DFT results

- Al1 Co1 Mo2 (space group F-43m): PBE (remark: doubtful) density of states within about 0.2 eV of the Fermi level 0.562 states/eV per atom
- F3 K1 Mn1 O1 (space group Pbam): PBE+U largest spin moment on one atom 3.470 μB
- Ca1 I2 O2 Zr1 (space group P4mm), at p = 1 GPa: PBEsol (remark: doubtful) hole mass (harmonic mean over directions) 0.674 m_e
- ordered Hf0.25Zr0.25Ti0.5Mo2 (space group P3m1): PBEsol density of states within about 0.4 eV of the Fermi level 0.770 states/eV per atom
- SnSi5Ge6 (space group Cm): PBEsol formation energy 0.05 eV per atom
- O9 Pb1 Sr2 Ti3 (space group P4/mmm): TPSS mean electron effective mass 0.61 electron masses
- Ge1 O8 Si2 Zr1 (space group I-4), +0.75% (001) biaxial strain: SevenNet-0+D3(BJ) (machine-learned potential) volume 9.4 Å³ per atom
- TlGaS2, sheet, +1% biaxial strain in its plane: LDA (remark: doubtful) electron affinity 5.55 eV
- CoNi4Si10 (space group R-3m): PBEsol volume 12.9 Å³ per atom
- GaAlP2 (space group Pmc21): revPBE+D3 volume 20.7 Å³ per atom
- Ca3 F8 Zn1 (space group Cmmm): AM05 (remark: doubtful) hole mass (harmonic mean over directions) 4.118 m_e
- C (space group Fd-3m): r2SCAN+rVV10 volume 5.6 Å³ per atom [measured: volume = 5.67 Å³/atom (diffraction)]